DFT results

Compound & Symmetry & System & experiment & Theory & Remark & Result \\
\hline
Y3GaAl2N6 & P3m1 & - & - & MACE-MPA-0 (machine-learned potential) & - & VRH shear modulus G 28.66 GPa; VRH-averaged elastic modulus E 79.69 GPa; elastic modulus C11 170.7 GPa; elastic modulus C12 85.07 GPa; elastic modulus C13 98.21 GPa; elastic modulus C33 190.6 GPa \\
LiCd2AlSe4 & I-42m & - & - & PET-MAD-S 1.6 (machine-learned potential) & - & elastic modulus C44 27.19 GPa; ν_VRH 0.314; longitudinal sound velocity vl (polycrystalline) 3.817 km s⁻¹; polycrystalline shear wave velocity 1.988 km s⁻¹; Debye temperature derived from elastic moduli 223.8 K \\
Rb6Te2SeS & P3 & - & - & PBEsol & doubtful & electron effective mass 0.43 m₀ \\
LiNb3O8 & C2/c & - & - & MACE-MPA-0 (machine-learned potential) & - & highest Γ-point phonon frequency of the simulation cell 837.9 cm^-1 \\
Bi3AsSe3Te3 & R3m & - & - & rVV10 & - & frequency of the lowest Γ-point optical mode (negative values denote imaginary frequencies) 16.90 cm^-1 \\
CuAl2-type Zr2Ni & - & +2.25% [110] uniaxial strain & - & r2SCAN & - & near-Fermi-level density of states (DOS, window half-width ≈ 0.2 eV) 0.933 states/eV per atom; elastic strain energy 0.674 meV/atom; tension-positive uniaxial stress 0.517 GPa \\
Mo2RuAg & P4mm & - & - & PET-OMAD-S (machine-learned potential) & - & incompressibility 201 GPa \\
Te2SeSO8 & Cm & biaxial ε∥ = +1%, (010) plane & - & r2SCAN & - & distance from Se to its farthest first-shell neighbor 1.721 Å; relative change in the (010) interplanar spacing -0.090 % \\
MgHfIrGa & F-43m & - & - & vdW-DF2 & - & theoretical bandgap 0.00 eV \\
Y2Ir2In & Immm & +3% biaxial strain in the (100) plane & - & r2SCAN & without LO-TO splitting & highest-frequency Γ mode without LO–TO splitting 183 cm^-1 \\
hexagonal Mg3BN3 & - & biaxial ε∥ = -1.5%, (0001) plane & unstrained Mg3BN3 (P63/mmc): volume 12.46 Å³/atom (diffraction) & rev-vdW-DF2 & - & average volume per atom 12.5 Å^3/atom \\
A15 V3Pt & Pm-3n & +1.5% [110] uniaxial strain, lateral dimensions fixed & - & MEAM (force field) & without LO-TO splitting & highest-frequency Γ mode without LO–TO splitting 262 cm^-1 \\
In5Sb3Te3 & Pmm2 & - & - & PET-MAD-S 1.6 (machine-learned potential) & - & frequency of the lowest Γ-point optical mode (negative values denote imaginary frequencies) 26.52 cm^-1 \\
KAsS2 & P-3m1 & - & - & PET-OMAD-S+D3(BJ) (machine-learned potential) & - & formation energy per atom -0.71 eV atom⁻¹ \\
B4N2PAs & P3m1 & - & - & HSE06 & doubtful & theoretical bandgap 0.38 eV \\
Ag5Sn & P-62m & biaxial ε∥ = +2%, (0001) plane & - & PBEsol & without LO-TO splitting & highest-frequency Γ mode without LO–TO splitting 166 cm^-1 \\
RbK4AgSb2 & R-3m & - & - & SevenNet-0+D3(BJ) (machine-learned potential) & - & average volume per atom 36.6 Å^3/atom \\
MgHg3SeTe3 & Amm2 & - & - & PBEsol & - & theoretical bandgap 0.00 eV \\
alpha-rhombohedral B & - & biaxial ε∥ = +2.4%, (0001) plane & - & r2SCAN & without LO-TO splitting & highest-frequency Γ mode without LO–TO splitting 1160 cm^-1 \\
CrB-type YSi & Cmcm & - & - & r2SCAN & - & near-Fermi-level density of states (DOS, window half-width ≈ 0.2 eV) 0.482 states/eV per atom; mean carrier speed at the Fermi energy 4.712 10⁵ m/s \\
CsNaK2I4 & P2/m & - & - & HISS & - & polycrystalline shear wave velocity 1.303 km s⁻¹; Debye temperature derived from elastic moduli 120.8 K \\
In2GaAsSb2 & P-4m2 & pressure: 6 GPa & - & PET-MAD-S 1.6 (machine-learned potential) & without LO-TO splitting & highest-frequency Γ mode without LO–TO splitting 246 cm^-1 \\
Sc2Ti4C3 & C2/m & - & - & WC & doubtful: it includes the strain energy of another functional's geometry & formation energy per atom -0.61 eV atom⁻¹ \\
Al4P2AsSb & R3m & - & - & r2SCAN & - & calculated density 3.284 g/cm³; average nearest-neighbour interatomic distance 2.423 Å; length of lattice vector a 4.027 Å; c-axis lattice parameter 39.60 Å; average Al-site bond length (4 nearest neighbors) 2.472 Å \\
MgGa2Se4 & Cmcm & - & - & rVV10 & doubtful: it includes the strain energy of another functional's geometry & formation energy per atom -0.53 eV atom⁻¹ \\
8H-SiC & - & +3% [1-100] uniaxial strain & unstrained SiC (3-layer polytype, F-43m): highest zone-centre phonon 795 cm⁻¹ (Raman) & r2SCAN & without LO-TO splitting & highest-frequency Γ mode without LO–TO splitting 954 cm^-1 \\
HfNb5 & Cmmm & - & - & PET-OMat-S (machine-learned potential) & - & incompressibility 146 GPa \\
Ba5CaSi2O2 & Imm2 & - & - & HSE06 & - & theoretical bandgap 0.24 eV \\
SrMg2SnSi & I4mm & - & - & PBEsol & - & average volume per atom 24.8 Å^3/atom \\
Ti6Ga2O & P-3m1 & - & - & PBEsol & - & formation energy per atom -0.96 eV atom⁻¹ \\
In4BP4As & I-4m2 & pressure: 1 GPa & - & vdW-DF3-opt2 & doubtful: the gap is so narrow that the bands may be crossed or inverted & theoretical Eg (direct) 0.031 eV \\
K2TiH5 & P4/mmm & - & - & PBEsol & doubtful & largest atomic spin magnetic moment 0.279 Bohr magnetons \\